- monoclinic Na5O6Tc (C2/m): DFT-r2SCAN atomic volume 12 Å3/atom
- orthorhombic Au5Pd6Ta (Cmmm): DFT-r2SCAN theoretical bandgap 0.0 eV
- trigonal Mn12N5 (P-31m): DFT-r2SCAN theoretical bandgap 0.0 eV
- trigonal Co3Ga2Mn (P-3m1): DFT-r2SCAN E_f -0.2 eV per atom
- tetragonal B2FeV2 (P4/mbm): DFT-r2SCAN ρ × λ (worst axis) 19.2 ×10⁻¹⁶ Ω m²
- monoclinic HfK2Sc2Se6 (C2/m): r2SCAN+rVV10 energy above hull (E_hull) 0.0 meV/atom, E_coh 4.83 eV per atom, mass per unit volume 4.53 g/cm³, formation energy E_f calculated with spin–orbit coupling (SOC) -1.810 eV per atom
- orthorhombic Ba2Bi2Mg (Ibam): r2SCAN + SOC valence-band spin splitting 0.00 meV, k-linear spin-splitting coefficient of the valence band 0.00 eV Å, conduction-band spin splitting 0.00 meV, conduction-band spin-splitting coefficient α 0.00 eV Å
- orthorhombic Ca2O3Pd (Immm): DFT-r2SCAN number of electrons in occupied 4d states per Pd atom 8.5, barycentre of the filled part of the Pd 4d band referenced to the valence band edge Ev -2.88 eV, number of electrons in occupied 2p states per O atom 5.2, barycentre of the filled part of the O 2p band referenced to the valence band edge Ev -3.21 eV
- triclinic EuFe6O34P8Rb7 (P-1): r2SCAN+U electron density-of-states effective mass 11 mₑ, effective density of states in the conduction band at 300 K 9.2e+20 per cm³, energy offset of the next same-spin conduction band 2.34 eV, energy offset to the CBM of the other spin channel 2.08 eV, mh* (DOS) 10 mₑ, VB effective density of states at 300 K 7.9e+20 per cm³
- LaEuPd2 (Amm2): DFT-r2SCAN N(EF) 0.75 per eV per atom
- C16H15N3O2 (Cc): r2SCAN + SOC valence-band spin splitting 0.00 meV, conduction-band spin splitting 0.00 meV
- Sc2Pd3 (Cmcm): DFT-r2SCAN CIELAB lightness L* 68, redness (a*) 1, CIE b* 6, CIELAB chroma C* 6
- orthorhombic MnN3U2 (Immm): DFT-r2SCAN magnetic moment at the Mn site -2.29 μ_B, magnetic moment at the U site 1.61 μ_B
- orthorhombic IrTa (Pmma): DFT-r2SCAN atomic volume 16 Å3/atom; vs measured: volume 15.47 Å³/atom (diffraction)
- orthorhombic Ca3In2O6 (Pmc21): DFT-HSE06 theoretical minimum direct band gap 3.81 eV, theoretical SOC-corrected band gap 3.82 eV
- orthorhombic Ba2CmO4 (Pbam): DFT-r2SCAN theoretical minimum direct band gap 0.68 eV
- monoclinic CeF7Ti (P21): DFT-HSE06 theoretical minimum direct band gap 2.57 eV
- triclinic C44H30N4 (P-1): r2SCAN+rVV10 ⟨V_Bader⟩(C) 10.8 Å^3, ⟨V_Bader⟩(H) 6.3 Å^3, ⟨V_Bader⟩(N) 14.5 Å^3
- Rb3Bi2ScS6 (C2/m): r2SCAN+rVV10 minimum scandium–sulfur bond distance d_min 2.64 Å, minimum bismuth–sulfur bond distance d_min 2.83 Å, minimum rubidium–sulfur bond distance d_min 3.24 Å
- MgPd6Ga (Cmmm): DFT-r2SCAN ⟨V_Bader⟩(Mg) 5.3 Å^3, ⟨V_Bader⟩(Pd) 17.1 Å^3, ⟨V_Bader⟩(Ga) 11.7 Å^3
- tetragonal LaNNiZn (P4/nmm): DFT-r2SCAN rigidity modulus 48.0 GPa, Young's modulus E 127 GPa, Poisson's coefficient ν 0.32, mass per unit volume 7.13 g/cm³, hydrostatic bulk modulus 117 GPa, universal elastic anisotropy (AU) 0.05
- trigonal BaIO6Tl (P-31c): DFT-r2SCAN electric field gradient Vzz at I 1.44 ×10²¹ V/m², EFG asymmetry parameter η at the I site 0.00, magnitude of CQ(I) 23.9 MHz, maximum iodine nuclear quadrupole resonance (NQR) frequency 7.17 MHz, electric field gradient Vzz at O 13.7 ×10²¹ V/m², EFG asymmetry parameter η at the O site 0.52
- VFe8 (I4/mmm): DFT-r2SCAN magnetic moment per atom 2.0 Bohr magnetons per atom
- Ba2GaGeN (P21/m): r2SCAN+rVV10 rigidity modulus 25.9 GPa, Young's modulus E 65.5 GPa, Poisson's coefficient ν 0.26, mass per unit volume 5.39 g/cm³, hydrostatic bulk modulus 45.3 GPa, universal elastic anisotropy (AU) 0.47
- monoclinic AsAuKS3 (C2/m): r2SCAN+rVV10 me* 0.42 mₑ
- monoclinic AuLa6Rh3 (P21/m): DFT-r2SCAN plasma frequency ωp 1.61 eV, root-mean-square Fermi velocity 2.39 ×10⁵ m/s, electrical resistivity times electron MFP 50.2 ×10⁻¹⁶ Ω m², minimum plasma frequency 1.49 eV, ωp,max 1.79 eV, resistivity scaling figure of merit ρλ for the best axis 44.4 ×10⁻¹⁶ Ω m²
- Sc4As2TeSe (P2/m): DFT-r2SCAN N(EF) 0.46 per eV per atom
- V2WPt8 (C2/m): DFT-r2SCAN magnetic moment per atom 0.0 Bohr magnetons per atom
- LaNI (C2/m): r2SCAN+rVV10 E_f -1.6 eV per atom
- tetragonal Cu3Ge4RhY2 (P-4m2): DFT-r2SCAN interband part of Im ε(ω) at a photon energy of 0.5 eV 62, interband part of Im ε(ω) at a photon energy of 0.75 eV 45, interband part of Im ε(ω) at a photon energy of 1 eV 30, interband part of Im ε(ω) at a photon energy of 1.25 eV 23, interband part of Im ε(ω) at a photon energy of 1.5 eV 19, interband part of Im ε(ω) at a photon energy of 2 eV 15
- tetragonal Rh3W2Zn (P4/mmm): DFT-r2SCAN number of electrons in occupied 5d states per W atom 4.8, occupied W 5d band center relative to the Fermi level -2.99 eV, number of electrons in occupied 4d states per Rh atom 8.3, occupied Rh 4d band center relative to the Fermi level -3.00 eV, number of electrons in occupied 3d states per Zn atom 10, occupied Zn 3d band center relative to the Fermi level -7.11 eV
- Hf2FeGa (P4/mmm): DFT-r2SCAN total DOS at the Fermi energy calculated with SOC 0.43 per eV per atom